First-principles data

[TASK] Cs2TlSb(100) surface (Imm2), thickness t = 9.2 Å (remark: doubtful): calculated smallest direct gap = 1.284 eV
[DFT-r2SCAN] Rb2HOCl (P21/m), (010) surface, 8.8 Å film: calculated smallest direct gap = 3.869 eV
[DFT-HSE06] AgGa2AsSe2(100) surface (I-4m2), thickness t = 4.0 Å: calculated smallest direct gap = 0.953 eV
[r2SCAN+SOC] Ba2GeNAs (P21/m): calculated smallest direct gap = 0.432 eV
[N12-SX] SrGaTaO5 (C2/c), (010) surface, 9.2 Å film: calculated smallest direct gap = 3.135 eV
[HSEsol] Ba2MgBi2(110) surface (Cmc21), thickness t = 19.2 Å: calculated smallest direct gap = 0.932 eV
[HISS] CsSnS3, (110) film, about 7 Å thick: calculated smallest direct gap = 3.573 eV
[HSE12s] Sb2SeTe2 (P21/m), 2D sheet, layer count 2: calculated smallest direct gap = 0.776 eV [observed: bulk Sb2SeTe2 (R-3m): band gap 0.34 eV (296 K, optical transmission)]
[HSE06+D3] SrTl2O2 (R-3m), 2D sheet, layer count 2: calculated smallest direct gap = 2.776 eV
[HSE12s] Rb2AgRhCl6(110) surface (Fm-3m), thickness t = 14.0 Å: calculated smallest direct gap = 2.318 eV
[HISS] Mg3MoN4 (C2/m): calculated smallest direct gap = 3.958 eV
[DFT (LDA)] Ga4TeS3 (Cm), 2D sheet, 1L: calculated smallest direct gap = 1.425 eV
[HISS] Sr2AuN (R-3m): calculated smallest direct gap = 1.342 eV
[HISS] ZrS2Br2 (P-1), 2D sheet, 1L: calculated smallest direct gap = 2.983 eV, hole effective mass (harmonic mean over directions) = 5.543 m_e
[DFT-HSE06] CdHg2S3(100) surface (I-4m2), thickness t = 8.3 Å: calculated smallest direct gap = 1.774 eV
[HISS] CsNaPtAs2(100) surface (Cmcm), thickness t = 10.2 Å: calculated smallest direct gap = 1.107 eV
[HSEsol] CaZnP(110) surface (C2/m), thickness t = 3.7 Å: calculated smallest direct gap = 1.235 eV
[HSEsol] zinc metagermanate ilmenite(10-11) surface, thickness t = 12.4 Å: calculated smallest direct gap = 3.539 eV
[r2SCAN+D4] barium trisulfide (Aea2): calculated smallest direct gap = 1.378 eV [observed: BaS3 (P-421m): optical gap 2.6 eV (give or take 0.1, at room temperature, from a Tauc plot of transmittance, on a polycrystalline film)]
[DFT-r2SCAN] Be2HgZnSe4(010) surface (Cm), thickness t = 5.8 Å: calculated smallest direct gap = 2.216 eV
[DFT-HSE06] Rb2AgCl7(010) surface (C2/m), thickness t = 13.7 Å: calculated smallest direct gap = 1.729 eV
[DFT-PBEsol] PtSeTe(11-20) surface (P3m1), thickness t = 3.9 Å (remark: doubtful: the gap is so narrow that the bands may be crossed or inverted): calculated smallest direct gap = 0.627 eV
[DFT-PBEsol] Ca2AuN(110) surface (Cmcm), thickness t = 6.8 Å (remark: doubtful: the gap is so narrow that the bands may be crossed or inverted): calculated smallest direct gap = 0.321 eV
[revTPSS] NaPSe3(110) surface (C2/m), thickness t = 12.0 Å: calculated smallest direct gap = 1.622 eV
[DFT-PBEsol] MgCd3HgTe5(010) surface (Cm), thickness t = 9.2 Å: calculated smallest direct gap = 1.411 eV
[DFT-HSE06] Cs2HgClBr3(100) surface (Immm), thickness t = 13.6 Å: calculated smallest direct gap = 2.726 eV
[HLE17] BaSeS (Cmcm), 2D sheet, 1L: calculated smallest direct gap = 2.429 eV
[MS0] PbSnPo2 (R-3m), (11-20) surface, 4.6 Å film: calculated smallest direct gap = 0.611 eV
[HISS] IrGeP (Pmn21): calculated smallest direct gap = 1.348 eV, hole effective mass (harmonic mean over directions) = 0.210 m_e
[sX-LDA] bismuth orthoniobate (Cmc21): calculated smallest direct gap = 3.715 eV [observed: BiNbO4 (P-1): optical gap 3.36 eV (at an unstated temperature, by diffuse reflectance, on a polycrystal)]
[TASK] H3OBr (R3m), 2D sheet, layer count 3 (remark: doubtful: the result may have an error that comes from the set-up or the analysis): calculated smallest direct gap = 6.195 eV
[DFT-PBEsol] In5NP2As2(010) surface (Cm), thickness t = 6.1 Å: calculated smallest direct gap = 0.907 eV